Simulation summary

[PET-OMat-S (machine-learned potential)] NpSi3 (space group P4/mmm), under biaxial strain of +2.4% in the (001) plane, other dimensions fixed: strain energy E_s = 12.63 meV/atom, mean biaxial stress (tension positive) = 4.779 GPa
[PBEsol] wurtzite CdTe: atomic volume = 33.9 Å³/atom [lab value: CdTe (F-43m): volume 34.01 Å³/atom (diffraction)]
[PET-OMat-S (machine-learned potential)] Au (space group Fm-3m), +1.2% uniaxial strain parallel to [110]: strain energy E_s = -0.099 meV/atom, σ (uniaxial, tension positive) = 0.007 GPa
[optB88-vdW] 1T-PtS2: atomic volume = 19.1 Å³/atom [lab value: volume 18.26 Å³/atom (diffraction)]